Calculated properties

Ba2In5Al3 [P-4m2, tetragonal], under biaxial strain of +0.75% in the (001) plane by MGGAC => theoretical band gap 0.00 eV
CaTiN2 [P3m1] by DFT-PBEsol => reciprocal of the direction-averaged inverse hole effective mass 0.693 m0
RbMgCrF6 [P312] by DFT (LDA) => highest spin moment of any atom 2.355 μB
CdGa4Sb4Se [R3m], -1.6% biaxial strain in the (0001) plane by DFT-PBEsol => E(ε) − E(0) 5.586 meV/atom, average in-plane stress (tensile positive) -1.895 GPa
Ag5Sn2 [P-1, triclinic] by PET-MAD-S 1.6 (machine-learned potential) => wavenumber of the lowest-lying optical phonon at the Brillouin zone centre (negative if imaginary) 61.00 cm⁻¹
CdSnO2 [Pmn21] by DFT-PBEsol (remark: doubtful: the gap is so narrow that the bands may be crossed or inverted) => theoretical band gap 0.11 eV
In3GaAl3Sb7 [R3m, rhombohedral] by DFT-HSE06 => enthalpy of formation -0.24 eV atom⁻¹
BaNiBr6 [R-3m, rhombohedral] by PBEsol+DMFT => theoretical band gap 0.00 eV
MgIn3 [Pm-3m] by DFT-PBEsol => N(E) within ~0.2 eV of EF 0.390 states/eV per atom
LaTlS2 [R-3m], on the lattice of LaTlSe2 by mBJ (remark: doubtful) => electron band mass 5.05 m0
LiAlO2 [R3m] by RPA@r2SCAN (remark: doubtful: it includes the strain energy of another functional's geometry) => enthalpy of formation -2.75 eV atom⁻¹; vs experiment: LiAlO2 (phase not stated): formation enthalpy = -1188.7 kJ/mol (298 K)
Al2TeO6 [P-31m, trigonal] by DFT-PBEsol => electron band mass 0.31 m0
Pb2MgSbBi [Cmc21, orthorhombic] by SCAN (remark: doubtful: it includes the strain energy of another functional's geometry) => enthalpy of formation -0.09 eV atom⁻¹
Ti2Rh [I4/mmm], +1.5% uniaxial strain along [001] by DFT-HSE06 => N(E) within ~0.2 eV of EF 0.331 states/eV per atom, average electron speed at the Fermi level 5.512 10⁵ m/s, E(ε) − E(0) 2.222 meV/atom, uniaxial stress (tension positive) 3.070 GPa
GaAl5P5As [P3m1, trigonal], -3.6% equibiaxial strain in (0001), other strain components zero by DFT-r2SCAN => reciprocal of the direction-averaged inverse hole effective mass 0.396 m0, E(ε) − E(0) 40.31 meV/atom, average in-plane stress (tensile positive) -9.212 GPa
C6H16Cu2N2O12 [P-1, triclinic], at p = 1 GPa by r2SCAN+D3(BJ) => wavenumber of the lowest-lying optical phonon at the Brillouin zone centre (negative if imaginary) 64.44 cm⁻¹
KGdSeS [P2/m] by SevenNet-l3i5+D3(BJ) (machine-learned potential) => volume per atom 27.4 Å³/atom
1T-zirconium(IV) telluride [P-3m1, trigonal], shear strain of +3.6% between the [11-20] and [1-100] directions by r2SCAN+D3(BJ) => N(E) within ~0.2 eV of EF 0.227 states/eV per atom, average electron speed at the Fermi level 4.016 10⁵ m/s, E(ε) − E(0) 3.957 meV/atom, stress in shear 1.132 GPa
Ir6CdAl5 [Cmmm, orthorhombic] by PET-MAD-S 1.6 (machine-learned potential) => bulk modulus K 211 GPa
MgCdZn4S6 [P3m1] by PBEsol+SOC => theoretical band gap 1.60 eV
MgPbSnTe3 [P3m1], +3% uniaxial strain along [0001] by DFT-HSE06 => average lateral strain -0.908 %
Ce3GeN [Pm-3m, cubic] by DFT-PBEsol => N(E) within ~0.2 eV of EF 1.852 states/eV per atom, electron spin polarization in an energy window around EF 15.94 %, highest spin moment of any atom 0.471 μB
YScO4 [Cm, monoclinic] by DFT-HSE06 (remark: doubtful) => reciprocal of the direction-averaged inverse hole effective mass 1.837 m0
2H-tungsten telluride, uniaxially strained by +1.5% along [11-20], zero transverse strain by r2SCAN+rVV10 => theoretical band gap 0.95 eV; vs experiment: WTe2 (6-layer polytype, Pmn21): band gap = 0.03 eV (film, doped, 2 layers, 10 K, ARPES)